First-principles data

compound & symmetry & case & method & remark & result & experiment \\
\hline
ZrTa2Si6 & C222 & neutral Ta vacancy, 36-atom cell & SCAN & - & density of states within about 0.4 eV of the Fermi level 0.280 states/eV per atom & - \\
α-germanium monosulfide & - & nanosheet, 4 layers & rev-vdW-DF2 & - & mean distance to the nearest neighbour 2.449 Å; height between the outermost atoms 18.43 Å; mean spacing of the layers 5.267 Å & - \\
RuNiAl$_2$ & P4mm, #99 & Sn-on-Al substitution (site 4 of 6), 16.7% Sn & rSCAN & - & density of states within about 0.4 eV of the Fermi level 0.390 states/eV per atom & - \\
NaBiCl$_4$ (sodium tetrachlorobismuthate) & C2/m, #12 & - & r²SCAN & doubtful: it includes the strain energy of another functional's geometry & energy of formation -1.44 eV per atom & - \\
B2 CoFe & Pm-3m & (110) surface, 15.8 Å film & LDA & - & density of states within about 0.2 eV of the Fermi level 0.755 states/eV per atom; spin polarisation near the Fermi level -53.92 %; largest spin moment on one atom 2.811 μB & - \\
NiAs-type SnCu(10$\bar{1}$0) slab & P6$_3$/mmc, #194 & 14.1 Å film & PBE+D3(BJ) & - & density of states within about 0.2 eV of the Fermi level 0.415 states/eV per atom & - \\
AuCuIn(001) slab & Cmcm, #63 & 9.1 Å film & GGA-PBE & - & surface energy 0.76 J/m² & - \\
Y$_2$Sc$_2$AlN$_5$ & R3m, #160 & Hf-on-Y substitution (site 1 of 2), 1 in 6 & GGA-PBEsol & doubtful & substitution energy -1.16 eV & - \\
As$_2$Se$_3$ (arsenic triselenide) & C2/m, #12 & - & revPBE+D3(BJ) & - & hole mass (harmonic mean over directions) 0.260 m_e & - \\
In$_3$Ga$_3$Al$_4$Sb$_{10}$ & Pm, #6 & - & GGA-PBEsol & doubtful: the gap is so narrow that the bands may be inverted & hole mass (harmonic mean over directions) 0.073 m_e & - \\
Pb$_7$S$_5$Te$_2$ & P$\bar{1}$, #2 & Sb-on-Pb substitution (next to 5 S and 1 Te), 1 in 14 & WC & doubtful: it includes the strain energy of another functional's geometry & substitution energy 1.28 eV & - \\
AlB$_2$N$_3$(010) slab & Cm, #8 & 4.0 Å film & LDA & - & computed band gap 1.03 eV & - \\
Sn$_2$CGe & P$\bar{4}$m2, #115 & neutral Sn self-interstitial, 32-atom cell, from the pure elements & PBE+D3(BJ) & doubtful: it includes the strain energy of another functional's geometry & defect formation energy 1.56 eV & - \\
HfZrO$_4$ (HZO) & Pc, #7 & neutral Zr-site vacancy, 24-atom cell, from the pure elements & SevenNet-l3i5 (machine-learned potential) & - & defect formation energy 15.60 eV & - \\
MoSSe & Pm, #6 & nanosheet, 1 layer & HSE06@PBE & - & computed band gap 2.17 eV & MoSSe (P3m1): band gap = 1.96 eV (film, 1 layer, 13 K, scanning tunnelling spectroscopy) \\
gamma-indium monoselenide & - & nanosheet, 3 layers & PBE+D3(BJ) & - & mean distance to the nearest neighbour 2.662 Å; height between the outermost atoms 21.98 Å; mean spacing of the layers 8.304 Å & - \\
Hf$_2$ZrS$_6$ & P$\bar{3}$1m, #162 & nanosheet, 1 layer & PBE+D3(BJ) & - & electron affinity 5.19 eV & - \\
rutile-type silica(001) slab & - & 5.4 Å film & GGA-PBEsol & - & mean distance to the nearest neighbour 1.683 Å; shortest distance between two atoms 1.682 Å & - \\
Sc3InN4 & R-3m & (11-20) surface, 4.9 Å film & PET-MAD-S 1.6 (machine-learned potential) & - & surface energy 2.91 J/m² & - \\
c-boron nitride(110) slab & - & 9.0 Å film & HSE03 & - & computed smallest direct gap 3.902 eV & BN (hexagonal (layered), P63/mmc): smallest direct gap = 6.42 eV (film, 300 K, photocurrent excitation spectroscopy) \\
ScAlN$_2$ & Pmmn, #59 & - & LAK & - & computed band gap 1.53 eV & - \\
TiSe$_2$ (titanium diselenide) & - & neutral Ti-site vacancy in a sheet, 36-atom cell & GGA-PBE & - & height between the outermost atoms 3.123 Å; mean outward shift of the defect site's first shell of neighbours 0.061 Å; largest shift of a host atom 0.083 Å & - \\
YZnAsO & P4/nmm & (100) surface, 4.0 Å film & GGA-PBE & - & mean distance to the nearest neighbour 2.277 Å; distance between the film's outermost nuclei 2.799 Å; shortest distance between two atoms 2.113 Å & - \\
Zn$_4$TeSe$_2$S & P$\bar{4}$2m, #111 & - & PBEsol+D3(BJ) & - & mean electron mass 0.12 electron masses & - \\
Ti$_2$N$_2$ClBr & Pmm2, #25 & nanosheet, 2 layers & r²SCAN+rVV10 & - & cleavage energy 0.26 J/m² & - \\
C (carbon) & R$\bar{3}$m, #166 & nanosheet, 2 layers & LDA & doubtful & work function 4.64 eV & C (graphene, P63/mmc): work function = 4.39 eV (monolayer, threshold X-PEEM) \\
CuBiO$_3$ & R$\bar{3}$c, #167 & - & MACE-MPA-0 (machine-learned potential) & - & volume 14.3 Å³ per atom & - \\
chalcopyrite silver gallium sulfide(110) slab & - & 4.0 Å film & GGA-PBE & doubtful: it includes the strain energy of another functional's geometry & surface energy 0.26 J/m² & - \\
W$_4$S$_5$Se$_3$ & Pm, #6 & - & r²SCAN+D3(BJ) & - & lattice constant a 5.567 Å; lattice constant b 3.217 Å; lattice constant c 12.72 Å; β of the conventional cell 90.43 ° & - \\
Ir2RuFe6Ni3 & Cmmm & - & SevenNet-l3i5 (machine-learned potential) & - & volume 12.3 Å³ per atom & - \\
MgTe (magnesium telluride) & Cmc2$_1$, #36 & Bi-on-Te substitution, under +1.5% of biaxial strain in the (10-10) plane, 1 in 16 & MS2 & - & net spin moment of the cell 1 μB; largest spin moment on one atom 0.417 μB & - \\
WMoGeSi$_3$(010) slab & Amm2, #38 & 9.2 Å film & GGA-PBE & - & work function 4.32 eV & - \\